According to MS0, NaLiTiF6 (space group #149) has a volume of 11.3 Å³/atom.

At the SOGGA level, Ta-site Nb in TaRhNiZn (space group #119) (1 of 8 replaced) (remark: doubtful: it includes the strain energy of another functional's geometry) shows a substitution energy of 0.13 eV.

According to MEAM (force field), Mn3Fe4 (space group #42) has a shear modulus (Hill average) of 67.55 GPa, a Young's modulus (Hill average) of 177.3 GPa and a Poisson's ratio (Hill average) of 0.312.

According to optB88-vdW, Ti3TaGa2N2 (space group #156) has a density of states within about 0.4 eV of the Fermi level of 0.461 states/eV per atom.

According to r2SCAN+D3(BJ), an isolated sheet of Ca2CdI6 (space group #12) (2 layers thick) has an electron affinity of 3.70 eV.

At the DFT (LDA) level, a (100)-oriented Cu8Ge surface (space group #139) (film thickness 3.8 Å) (remark: doubtful) shows a density of states within about 0.2 eV of the Fermi level of 0.379 states/eV per atom.

At the DFT (r2SCAN) level, a neutral vacancy on the Be sublattice in BeZnTe2 (space group #115) (cell size N_atoms = 32) (remark: doubtful: the moment doesn't fit the electron count, so bands are partly filled on this k-mesh) shows a computed widest gap near the Fermi level of 1.918 eV and a computed gap between filled and empty levels of 0.000 eV.

At the DFT (PBEsol) level, Cu-site Zn in Au2CuIn2Sn (space group #115) (1 of 4 replaced) shows a density of states within about 0.4 eV of the Fermi level of 0.357 states/eV per atom.

At the r2SCAN+rVV10 level, an isolated sheet of VTeSe4 (space group #2) (1L) shows an electron affinity of 5.03 eV.

According to DFT (r2SCAN), Pt substituting for Al (next to 1 C and 3 N) in Al6C3N2 (space group R-3m) (1 in 24) has a lattice constant a of 3.269 Å, a lattice constant c of 40.49 Å, a mean distance from the doped site to its 4 nearest neighbours of 2.193 Å and a change in volume per atom of 1.380 %.

According to DFT (LDA), Cu2Sb-type MnAlGe (space group P4/nmm) has a density of states within about 0.4 eV of the Fermi level of 0.465 states/eV per atom, a spin polarisation near the Fermi level of 2.97 % and a largest spin moment on one atom of 2.412 μB. In the lab, MnAlGe (P4/nmm) shows an ordered moment of 1.4 μB (powder, for Mn, neutron diffraction).

According to r2SCAN+D3(BJ), N-site O in Sr3NBi (space group #194) (1 of 6 replaced) (remark: doubtful) has a substitution energy of -3.23 eV.

According to DFT (r2SCAN), a neutral vacancy on the Pd sublattice (site 2 of 3) in HfPd5In4 (space group #123) (cell size N_atoms = 40) has a mean outward shift of the defect site's first shell of neighbours of -0.039 Å and a largest shift of a host atom of 0.174 Å.

According to hybrid DFT (HSE06), Fr2Zn2Te3 (space group #12) has a computed band gap of 1.37 eV.

According to HISS, a (11-20)-oriented CsCrSe2 surface (space group #166) (film thickness 3.9 Å) (remark: doubtful: it includes the strain energy of another functional's geometry) has a surface energy of 0.27 J/m2.

At the r2SCAN+D3(BJ)-ATM level, a (10-10)-oriented La3BiSe2 surface (space group #164) (film thickness 3.8 Å) shows a work function of 3.92 eV.